Computed values

MgAl2O4 (space group Cmcm) by DD-r2SCANH -> computed minimum direct band gap 8.910 eV
C3H3N7O3 (space group No. 2), under biaxial strain of -1.6% in the (100) plane by HSE06+D3 -> computed minimum direct band gap 4.417 eV, harmonic average of the effective mass of holes over crystal directions 3.912 m₀, E(ε) − E(0) 0.967 meV per atom, mean in-plane stress σ_∥ (positive = tensile) -0.466 GPa
ordered Ti0.25Zr0.75SSe (space group No. 156) by vdW-DF -> computed minimum direct band gap 0.410 eV
Ge1 O6 Ta1 Y1 (space group No. 149), -3% equibiaxial strain in (0001), other strain components zero by DFT-LDA -> computed minimum direct band gap 3.873 eV
CuInTe2 (space group I-42d) by r2SCAN meta-GGA -> computed minimum direct band gap 0.435 eV; vs experimental value: band gap = 1.06 eV
Ti2SiGeO8 (space group Pmma), on the lattice of Sn2SiGeO8 by r2SCAN meta-GGA -> computed minimum direct band gap 1.412 eV
C8H4N2 (space group No. 14), at a pressure of 2 GPa by DD-RSH-CAM -> computed minimum direct band gap 5.344 eV
Ga2 O5 Si1 (space group No. 62), at a pressure of 9 GPa by TM -> computed minimum direct band gap 4.064 eV
tungsten thiotetrachloride (space group No. 2) by r2SCAN+rVV10 -> computed minimum direct band gap 1.987 eV
K3 Se1 Ta1 Te3 (space group No. 160), +1% [0001] uniaxial strain by DFT (PBEsol) -> computed minimum direct band gap 1.256 eV
C4H10Cl2N10Zn (space group No. 15), at a pressure of 4 GPa by HSE06 hybrid DFT -> computed minimum direct band gap 5.748 eV
ordered Hg0.5Zn0.5Se0.5Te0.5 (space group No. 115) by r2SCAN0 -> computed minimum direct band gap 1.535 eV
PbCd2SSe2 (space group Imm2) by HSE06 hybrid DFT -> computed minimum direct band gap 1.772 eV
Mg5TeSe4 (space group Immm), +2% biaxial strain in the (100) plane by DFT (PBEsol) -> computed minimum direct band gap 0.711 eV
GaB2As3 (space group P63mc) by HSE06 hybrid DFT -> computed minimum direct band gap 0.929 eV
Br4 C4 S3 (space group No. 2) by HSE06+D3 -> computed minimum direct band gap 2.781 eV
YAlO2S (space group P4mm), -3.6% biaxial strain in the (001) plane, other dimensions held by PBE0 -> computed minimum direct band gap 5.608 eV, median optical transition energy 10.33 eV
Ag2 Bi1 Cl6 Tl1 (space group No. 148) by HSE06 hybrid DFT -> computed minimum direct band gap 4.080 eV
Al7 As2 P1 Sb4 (space group No. 160) by DFT (PBEsol) -> computed minimum direct band gap 0.310 eV
Ge1 O8 Sn2 Zn2 (space group No. 12) by HSE06 hybrid DFT -> computed minimum direct band gap 3.449 eV
AgAlGeO4 (space group I-4), +2.4% biaxial strain in the (001) plane by DD-PBE0 -> computed minimum direct band gap 3.566 eV
H6 Rb3 Rh1 (space group No. 225), at a pressure of 1.5 GPa by DFT-LDA -> computed minimum direct band gap 2.926 eV
B1 Ga1 O4 Sn1 (space group No. 62) by HSE06 hybrid DFT -> computed minimum direct band gap 4.025 eV
hexabromodisilane (space group No. 148) by HSE06+D3 -> computed minimum direct band gap 5.363 eV